GGA-PBEsol predicts that fluorite-type PtSn₂ has a cell volume per atom of 22.3 Å^3/atom. Experimentally, PtSn2 (Fm-3m) has a volume of 22.19 Å³/atom (diffraction).

MACE-MPA-0 (machine-learned potential) gives Nb2Co3Ag (R-3m) (-1% uniaxial strain along [1-100]) an E(ε) − E(0) of 0.773 meV atom⁻¹ and an axial stress under uniaxial loading (tensile positive) of -1.778 GPa.

GGA-PBEsol predicts that Hg4Cr2As3I3 (Pm) (+1.5% biaxial strain in the (100) plane, other dimensions held) has a magnetic moment per atom of 0.66 μ_B/atom.

r²SCAN predicts that YCd (Pm-3m, no. 221) has a cell volume per atom of 26.1 Å^3/atom. Experimentally, YCd (Pm-3m) has a volume of 25.72 Å³/atom (diffraction).

PET-MAD-S 1.6 (machine-learned potential) gives NiMoAl₁₀ (P312, no. 149) ((0001)-plane biaxial strain: -1%) a cell volume per atom of 14.5 Å^3/atom.

GGA-PBEsol predicts that HgZnSeTe (R3m, no. 160) ((10-10)-plane biaxial strain: -1%) has a unit-cell edge length c of 21.12 Å, a ρ_calc of 6.983 g/cm3, a ⟨d_NN⟩ of 2.582 Å, a shortest center-to-vertex distance in the Se coordination polyhedron of 2.547 Å, a maximum distance from Se to its first-shell neighbors of 2.619 Å and a lattice strain perpendicular to the (10-10) planes of 1.115 %.

GGA-PBEsol gives Cs2SnPbCl6 (P4/mmm) (+2% biaxial strain in the (001) plane) an E(ε) − E(0) of 4.447 meV atom⁻¹ and a mean biaxial stress (tension positive) of 1.171 GPa.

GGA-PBEsol predicts that CsKCl₂ (R-3m, no. 166) ((0001)-plane biaxial strain: +0.5%) has a cell volume per atom of 35.6 Å^3/atom.

GFN1-xTB (tight binding) predicts that Sn₂PbSi₅ (Pm, no. 6) has a cell volume per atom of 26.5 Å^3/atom.

GGA-PBEsol predicts that Ge2TiO6 (I4/mmm) (remark: doubtful) has a density of states within about 0.2 eV of the Fermi energy of 0.076 states/eV per atom.

EAM (force field) gives Pt₃Fe (Pm-3m, no. 221) (using the Ni₃Fe cell parameters) a polycrystalline longitudinal sound velocity of 5.526 km s⁻¹, a polycrystalline transverse sound velocity of 1.622 km s⁻¹ and a Debye temperature from elastic constants of 246.8 K.

HSE06@PBE predicts that LaIn₂BO₆ (R32, no. 155) has a theoretical electronic band gap of 2.01 eV.

GGA-PBE gives PtNiAl₃ (P3m1, no. 156) (uniaxial [1-100] strain of +1.6%) an average transverse strain of -0.427 %.

GGA-PBEsol gives cubic perovskite CsMgF₃ (+2.4% equibiaxial strain in (001), other strain components zero) an E(ε) − E(0) of 6.480 meV atom⁻¹ and a mean biaxial stress (tension positive) of 3.349 GPa.

GGA-PBE predicts that pyrite-type SnO₂ (Pa-3, no. 205) (at 4 gigapascals) has a cell volume per atom of 11.2 Å^3/atom. As measured, SnO2 (P42/mnm) at ambient pressure has a volume of 11.91 Å³/atom (diffraction).

GGA-PBEsol gives LiNbO3-type MnSnO₃ a cell volume per atom of 11.7 Å^3/atom. Experimentally, MnSnO3 (R-3) has a volume of 12.02 Å³/atom (diffraction).

GGA-PBE gives HfWN₂ (P-6, no. 174) ((0001)-plane biaxial strain: -1.5%) an a-axis length of 5.175 Å, a unit-cell edge length c of 5.901 Å, a ρ_calc of 14.21 g/cm3, a ⟨d_NN⟩ of 2.084 Å, a shortest center-to-vertex distance in the N coordination polyhedron of 1.998 Å and a maximum distance from N to its first-shell neighbors of 2.209 Å.

PBE0 predicts that ScCuOS (Pmm2, no. 25) has a theoretical electronic band gap of 1.95 eV.

r²SCAN predicts that Rb4MnCo3F12 (Cmmm) has a magnetic moment per atom of 0.10 μ_B/atom.

LDA gives InS (I4/mcm, no. 140) (uniaxial [110] strain of -0.75%) an E(ε) − E(0) of 0.183 meV atom⁻¹ and an axial stress under uniaxial loading (tensile positive) of -0.294 GPa.

GGA-PBEsol gives TaWMo₂Si₈ (Cmm2, no. 35) (at 3 gigapascals) an a-axis length of 4.527 Å, a lattice constant b of 7.876 Å, a unit-cell edge length c of 9.043 Å, a ρ_calc of 8.049 g/cm3, a ⟨d_NN⟩ of 2.599 Å and a shortest center-to-vertex distance in the Si coordination polyhedron of 2.583 Å.

GGA-PBE predicts that S (R-3m) has a density of states within about 0.2 eV of the Fermi energy of 0.437 states/eV per atom and a mean Fermi velocity ⟨v_F⟩ of 15.02 10⁵ m/s.

LAK predicts that GeTiO₄ (P312, no. 149) (remark: doubtful: it includes the strain energy of another functional's geometry) has an E_form of -2.48 eV per atom.

GFN1-xTB (tight binding) gives NiSi₂ (Fm-3m, no. 225) ((001)-plane biaxial strain: +1.2%) a cell volume per atom of 15.0 Å^3/atom. In experiments on unstrained NiSi2 (Fm-3m), the volume is 13.17 Å³/atom (diffraction).